Calculated properties

PBEsol predicts that Sr2BiTaO6 [P2_1/c] has an a of 8.770 Å, a length of lattice vector b of 5.680 Å, a cell parameter along the c axis of 5.912 Å, a mass per unit volume of 7.455 g/cc, a mean nearest-neighbour distance of 2.137 Å and a conventional unit-cell parameter β of 90.43 deg.
GFN1-xTB (tight binding) gives wurtzite Si0.5Ge0.5 [P6_3mc] a volume of 23.2 Å³/atom.
r²SCAN gives L10 NiFe [P4/mmm] a ΔHf of -0.10 eV per atom.
PBEsol gives SnSi11 [Cm] (+1.5% equibiaxial strain in (001)) an a of 20.61 Å, a length of lattice vector b of 3.964 Å, a cell parameter along the c axis of 6.724 Å, a mass per unit volume of 2.755 g/cc, a mean nearest-neighbour distance of 2.377 Å and a min. Sn–1NN distance of 2.511 Å.
PBEsol gives Ru11Rh [Amm2] (+1.2% equibiaxial strain in (010)) a N(E) within ~0.4 eV of EF of 0.845 states/eV per atom, a total energy per atom referenced to zero strain of 8.537 meV per atom and a mean in-plane stress σ∥ (positive = tensile) of 8.261 GPa.
PBEsol gives BaEuNi4P4 [C2/m] (+2.4% biaxial strain in the (100) plane, other dimensions held) a magnetization M of 0.70 μB/atom.
PBE predicts that Cd3B2Pb3C2 [P-6m2] (at 8 GPa) has a volume of 18.2 Å³/atom.
PET-OMAD-S (machine-learned potential) predicts that Ge5Si7 [P3m1] (under uniaxial strain of -2% in the [1-100] direction) has a volume of 20.8 Å³/atom.
PBE+U predicts that TlNiAsO4 [C2/c] has a maximum atom-resolved spin moment of 1.790 Bohr magnetons.
PBEsol gives Ga2AlPAs2 [P3m1] a Debye temperature ΘD from the average sound velocity of 376.3 K.
optB88-vdW gives MgAg2 [Cmcm] a volume of 18.4 Å³/atom.
PBE gives tetragonal CaTiO3 [I4/mcm] (-2% uniaxial strain along [110]) a volume of 11.3 Å³/atom. Experimentally, unstrained CaTiO3 (I4/mcm) has a volume of 11.76 Å³/atom (298 K, diffraction).
SCAN gives VFeBi [F-43m] a ΔHf of 0.17 eV per atom.
PBEsol gives zinc blende InAs ([111] axis strained by +2%, remaining dimensions unchanged) a total energy per atom referenced to zero strain of 3.188 meV per atom and a σ_uniaxial (tensile > 0) of 1.990 GPa.
PBEsol predicts that Sn3Si5 [Pm] (remark: doubtful: the gap is so narrow that the bands may be inverted) has a harmonic mean of the directional hole effective masses of 0.128 mₑ.
PBE gives B2 TiCo [Pm-3m] a N(E) within ~0.2 eV of EF of 0.893 states/eV per atom, a mean Fermi speed of 3.463 10⁵ m/s, a spin polarization near the Fermi level of 43.17 % and a maximum atom-resolved spin moment of 0.942 Bohr magnetons.
PBEsol predicts that reidite (ZrSiO4) (-1% equibiaxial strain in (100)) has a calculated smallest direct gap of 4.295 eV.
PET-OMat-S (machine-learned potential) gives LiSbSe2 [Pmmn] a volume of 23.6 Å³/atom.
PBEsol predicts that LaYNb2O8 [C2] (+4.5% equibiaxial strain in (010)) has a conduction-band effective mass of 1.28 mₑ.
LDA predicts that Mg2PBr [R3m] has a minimum optical phonon frequency ω_min at the Γ point (imaginary modes negative) of 51.67 cm⁻¹.
PET-MAD-S 1.6 (machine-learned potential) predicts that AuInSn2 [P-3m1] has a minimum optical phonon frequency ω_min at the Γ point (imaginary modes negative) of 58.49 cm⁻¹.
PBE0@PBE predicts that Pt3Ta2Se8 [Pbam] (-3% biaxial strain in the (001) plane) has a calculated smallest direct gap of 1.853 eV.
MACE-MPA-0 (machine-learned potential) predicts that Sc2PbZrO6 [R32] has a ΔHf of -2.93 eV per atom.
PBEsol gives Hf2TiVN4 [Cmmm] a N(E) within ~0.2 eV of EF of 0.423 states/eV per atom, a spin polarization near the Fermi level of -7.20 % and a maximum atom-resolved spin moment of 1.086 Bohr magnetons.
PET-MAD-S 1.6 (machine-learned potential) gives Ti7NbC4 [R3m] (+2.4% biaxial strain in the (10-10) plane) a volume of 13.7 Å³/atom.
GW (G₀W₀@PBE) predicts that TiO2 [P4_2/nmc] (fixed HfO2 cell) has a calculated smallest direct gap of 3.210 eV. As measured, unstrained TiO2 (anatase, I41/amd) has a smallest direct gap of 3.5 eV.
r²SCAN gives HfSnSi2O8 [I-4m2] a minimum optical phonon frequency ω_min at the Γ point (imaginary modes negative) of 145.3 cm⁻¹.
PET-MAD-S 1.6 (machine-learned potential) predicts that ZrWC [Pm] has a compression modulus of 217 GPa.
PET-OMat-S (machine-learned potential) predicts that ZrHfFe4 [F-43m] has a ΔHf of -0.30 eV per atom.
PBE+D3 gives ordered Cd0.5Mg0.25Zn0.25Te [P222_1] a volume of 33.1 Å³/atom.
HSE06@PBE predicts that ordered Cd0.5Hg0.5S [Cm] has a calculated smallest direct gap of 1.178 eV.
PBE predicts that ordered Cs0.5Rb0.5I [P-3m1] has a second-order elastic constant C13 of 6.48 GPa, a second-order elastic constant C33 of 23.98 GPa and a second-order elastic constant C44 of 5.94 GPa.